Computed values

HSE06 gives MgAlBO4 [#62] a calculated VBM–CBM gap of 8.26 eV.

the study of adsorption in HSE06+D4 (starting from r2SCAN's structures) predicts that a (0 1 0)-oriented HfGeSi surface [#63] has a HSE06+D4 adsorption energy of hydrogen of -0.06 eV, an adsorption energy E_ads of OH calculated using HSE06 with the D4 dispersion correction of -0.21 eV and an E_ads(H) − E_ads(OH) (HSE06+D4) of 0.15 eV.

r2SCAN+rVV10 gives MnVW4Se12 [Amm2] a mass per unit volume of 8.13 g/cc, a decomposition energy (negative if stable) of 104 meV per atom, a cohesive energy of the solid of 4.70 eV atom⁻¹ and a density of states at the Fermi level of 0.26 per eV per atom.

r2SCAN gives Cr7C5 [#63] a mass per unit volume of 6.15 g/cc, a decomposition energy (negative if stable) of 54 meV per atom, a cohesive energy of the solid of 5.16 eV atom⁻¹ and a density of states at the Fermi level of 0.32 per eV per atom.

r2SCAN gives SmAlO3 perovskite an ε_∞ (r2SCAN) of 4.09.

r2SCAN predicts that a (0001)-oriented Mg2Nb2C surface [#164] has a specific surface energy of 0.75 J m-2.

r2SCAN predicts that HgAl2SiO6 [#14] has a mean atomic volume of 10.8 Å³/atom.

r2SCAN+U+rVV10 gives V2OF8 [#15] a net magnetic moment μ of 0.00 μ_B/atom.

r2SCAN predicts that CaRhPdSi [#63] has a compression modulus of 116 GPa.

r2SCAN+U gives CuCr2O4 [#141] a largest atomic magnetic moment of 2.42 Bohr magnetons, a net magnetization of 0.82 T and a ferromagnetic stabilization energy relative to the lowest competing magnetic order of -90 meV per magnetic atom. Experiment gives it an ordered moment of 2.61 μB (for Cr, the total of its ferrimagnetic and antiferromagnetic components, at 2 K, by neutron diffraction, on a powder) and a saturation moment per atom of 0.071 μB (tetragonal spinel (c/a < 1), approximate).

r2SCAN predicts that gamma-Cu5Zn8 has a mean atomic volume of 12.8 Å³/atom. In the lab, it shows a volume of 13.46 Å³/atom (diffraction).

G0W0@r2SCAN, with the vacuum from r2SCAN gives a (0 1 1)-oriented TlLa2SbO6 surface [#14] an ionisation potential of the most stable crystal face from one-shot GW of 5.84 eV and an E_vac − E_CBM (G_0W_0) of 1.10 eV.

r2SCAN+rVV10 predicts that Na4In3GaGe4Se16 [#81] has a net magnetic moment μ of 0.00 μ_B/atom.

r2SCAN predicts that Fe4Ir3Al [#11] has a shear elastic modulus of 111 GPa and an E-modulus of 286 GPa.

r2SCAN predicts that NaCu3Pd4O12 [#204] has a mean atomic volume of 10.2 Å³/atom.

r2SCAN predicts that BaCaMgMoO6 [R3] has a net magnetic moment μ of 0.00 μ_B/atom.